{"formula": "RbKAu2Te2 (rubidium potassium gold telluride)", "sg": "Amm2, #38", "xc": "r2SCAN+rVV10", "energy of formation [eV per atom]": -0.70}
{"formula": "K2PdF6", "sg": "P-3m1", "experimental value": "formation enthalpy = -2040 kJ/mol (at 298 K, by solution calorimetry)", "xc": "r2SCAN", "energy of formation [eV per atom]": -2.33}
{"formula": "beryllium nitride", "sg": "R-3c, #167", "experimental value": "Be3N2 (Ia-3): formation enthalpy = -589.9 kJ/mol (298 K)", "xc": "PBE", "energy of formation [eV per atom]": -0.84}
{"formula": "silver iodate", "sg": "P213, #198", "experimental value": "AgIO3 (Pca21): formation enthalpy = -0.3644 eV/atom (298 K)", "xc": "r2SCAN", "energy of formation [eV per atom]": -0.29}
{"formula": "As2N2U3", "sg": "R-3m, #166", "xc": "r2SCAN", "energy of formation [eV per atom]": -1.45}
{"formula": "Sr7Fe2Se10 (strontium iron selenide)", "sg": "C2/m, #12", "xc": "r2SCAN", "energy of formation [eV per atom]": -1.79}
{"formula": "intermetallic Ru2FeGa", "sg": "P4/mmm, #123", "xc": "r2SCAN", "energy of formation [eV per atom]": -0.19}
{"formula": "PtIn2Se4 (platinum indium selenide)", "sg": "C2/m, #12", "xc": "r2SCAN+rVV10", "energy of formation [eV per atom]": -0.51}
{"formula": "CaMn2NSb", "sg": "Cmcm, #63", "xc": "r2SCAN", "energy of formation [eV per atom]": -0.68}
{"formula": "BaPbO2 (barium lead oxide)", "sg": "Fdd2, #43", "xc": "rev-vdW-DF2", "energy of formation [eV per atom]": -1.98}
{"formula": "YFeC", "sg": "P42/mmc", "xc": "r2SCAN", "energy of formation [eV per atom]": -0.28}
{"formula": "AgHgIS", "sg": "Pmma, #51", "xc": "r2SCAN+D4", "energy of formation [eV per atom]": -0.28}